crystal; symmetry; case; functional; result; experiment
Hf₄Pd (1 1 0); I4/mmm; 9.0 Å film; PBEsol; work function 4.0 eV; -
Ti3Sn; Pm-3m; In substituting for Sn, 1 in 8; PBEsol; N(E) within ~0.4 eV of EF 1.462 states/eV per atom; -
CdGa₂Se₂Te₂; P1; Ge_Ga (site 1 of 2), 1 in 10; HSE12s; "calculated width of the largest electronic gap close to EF 0.953 eV; calculated gap between the highest occupied and lowest unoccupied levels 0.546 eV; total spin moment per cell 1 Bohr magnetons; largest atomic spin magnetic moment 0.140 Bohr magnetons"; -
SbScSe₃; -; 2D form; r2SCAN; IP 5.6 eV; -
iridium monosilicide (1 0 0); P2₁/c; 4.2 Å film; r2SCAN; work function 5.3 eV; IrSi (Pnma): work function 5.08 eV (photoemission in UHV)
Ni₄Si (1 1 0); I4/m; 11.5 Å film; PET-OMAD-S (machine-learned potential); surface energy σ 2.7 J m⁻²; -
AuPt₂Ru (112̄0); R3̄m; 5.5 Å film; PBEsol; N(E) within ~0.2 eV of EF 1.325 states/eV per atom; -
Cs₂Ni₃S₄ (1 1 0); Fmmm; 5.0 Å film; HSE06; largest atomic spin magnetic moment 0.933 Bohr magnetons; -